DFT-LDA gives a neutral Sb vacancy in SbFeO3 (R3m) (30-atom cell) a net spin moment of the cell of 1 μB and a largest spin moment on one atom of 3.841 μB.
GGA-PBE predicts that ordered InSb0.5P0.5 (P3m1) has a bulk modulus of 45 GPa.
GGA-PBEsol predicts that Ge3Si6C (Cm) has a lattice constant a of 12.47 Å, a lattice constant b of 3.752 Å, a lattice constant c of 9.226 Å, a density of 3.521 g/cm³, a mean distance to the nearest neighbour of 2.218 Å and a β of the conventional cell of 119.5 °.
DFT-LDA predicts that a (11-20)-cut slab of ordered Ga0.5Al0.5N (~8 Å thick, outermost Al replaced by Sc) has an electron affinity of 2.68 eV.
PET-OMat-S (machine-learned potential) predicts that ordered CeAlGe0.5Si0.5 (Imm2) has a shear modulus (Hill average) of 51.87 GPa and a Young's modulus (Hill average) of 126.5 GPa.
GGA-PBEsol gives ordered Hf0.75Zr0.25O2 (P1) a mean electron effective mass of 1.84 electron masses.
DFT-LDA predicts that zinc-blende BSb has a longitudinal speed of sound in a polycrystal of 6.089 km/s, a transverse speed of sound in a polycrystal of 3.847 km/s and an elastic Debye temperature of 485.9 K.
r²SCAN+D3(BJ) gives bismuth substituting for tin in ZrSnTe4 (P-3m1) (1 in every 4 substituted) a substitution energy of 0.45 eV.
DFT-LDA predicts that CdTeMoO6 (P-421m) has a computed smallest direct gap of 3.020 eV. When it is measured, the band gap is 3.59 eV (tetragonal).
GGA-PBEsol gives ordered MnP0.5As0.5 (010) (Pmc21) (11.8-Å-thick slab) a density of states within about 0.2 eV of the Fermi level of 0.613 states/eV per atom, a spin polarisation near the Fermi level of -7.23 % and a largest spin moment on one atom of 2.679 μB.
vdW-DF-cx predicts that the (0001) surface of C40 TaSi2 (P6222) (13.1 Å film) has a density of states within about 0.2 eV of the Fermi level of 0.640 states/eV per atom.
r²SCAN predicts that Mn2Fe3 (Fmmm) has a net magnetic moment of 1.75 μB per atom.
GGA-PBEsol predicts that a neutral vacancy on the tantalum sublattice in ordered Ta0.5Nb0.5P (Pc) (32-atom cell, μ_i = μ_i(pure element)) has a formation energy of 4.72 eV.
GGA-PBEsol gives PtCuO2 (110) (Pmna) (6.6-Å-thick slab) a work function of 5.12 eV.
PBEsol+U predicts that silver substituting for mercury in HgMnO3 (Pm-3m) (Ag doping level: 25%) has a net spin moment of the cell of 11.6 μB and a largest spin moment on one atom of 2.988 μB.
rigid-ion Morse (force field) predicts that ordered Li2Si1.5Ge0.5O5 (P1) has a transverse speed of sound in a polycrystal of 3.854 km/s and an elastic Debye temperature of 558.8 K.
r²SCAN+rVV10 predicts that Ga substituting for Ge (next to 3 S) in SnGeSSe (Pm) (1 in 8) has a computed widest gap near the Fermi level of 0.607 eV and a computed gap between filled and empty levels of 0.000 eV.
GGA-PBE gives tetragonal InTe (101) (I4/mcm) (11.0-Å-thick slab) an ionization potential of 4.65 eV.
PBE+D3 predicts that a neutral Sb-on-Li antisite (next to 3 In, 6 Li, 4 Na and 1 Sb) in Na2Li4InSb (R-3m) (32-atom cell, from the pure elements) (remark: doubtful: it includes the strain energy of another functional's geometry) has a formation energy of -0.26 eV.
MACE-MPA-0+D3(BJ) (machine-learned potential) gives HfO2 (P42/nmc) a volume of 11.0 Å³ per atom. In the lab, HfO2 (P21/c) shows a volume of 11.53 Å³/atom (diffraction).
SevenNet-l3i5+D3(BJ) (machine-learned potential) gives a neutral vacancy on the potassium sublattice in KCaCO3F (P-6m2) (28-atom cell, μ_i = μ_i(pure element)) a formation energy of 4.37 eV.
DFT-LDA gives NiAg (P-6m2) (remark: doubtful: it includes the strain energy of another functional's geometry) a formation energy of 0.32 eV per atom.
HSEsol predicts that the (11-20) surface of AgCuBr2 (R3m) (8.4 Å film) has a computed smallest direct gap of 2.401 eV.
BLYP gives Ba2LaSbO6 (R-3) a computed widest gap near the Fermi level of 4.012 eV and a computed gap between filled and empty levels of 4.012 eV.
optB88-vdW predicts that boron substituting for silicon in WSiC2 (R3m) (1 in every 7 substituted) (remark: doubtful: it includes the strain energy of another functional's geometry) has a substitution energy of 1.10 eV.
PBE+D3(BJ) gives chlorine substituting for sulfur (next to 4 Cd) in Cd5ZnS3Se3 (P3m1) (1 in every 9 substituted) a computed widest gap near the Fermi level of 0.533 eV and a computed gap between filled and empty levels of 0.000 eV.
r²SCAN+rVV10 predicts that As substituting for Se (next to 3 Ti) in ZrTiS2Se2 (P3m1) (12.5% As) has a computed gap between filled and empty levels of 0.000 eV.
GGA-PBE predicts that the (010) surface of CsRbLu2Se4 (C2/m) (8.4 Å film) has a mean distance to the nearest neighbour of 2.918 Å, a distance between the film's outermost nuclei of 7.462 Å and a shortest distance between two atoms of 2.663 Å.
EAM (force field) predicts that Mg2Ag5 (001) (C2/m) (6.6-Å-thick slab) has a surface energy of 0.91 J/m².
GGA-PBE gives MgZnH3F (Cm) (remark: doubtful: the cell and its end members may not have kept one structure) an energy of mixing from MgZnF4 and MgZnH4 in the P-421m structure of 19.18 meV/atom.
SevenNet-0+D3(BJ) (machine-learned potential) predicts that Sb4Se3SI4 (Pm) has a volume of 30.6 Å³ per atom.
HSE06@PBE predicts that a neutral O vacancy (site 2 of 3) in GeSi3O8 (Cmmm) (24-atom cell) has a computed widest gap near the Fermi level of 4.029 eV and a computed gap between filled and empty levels of 4.029 eV.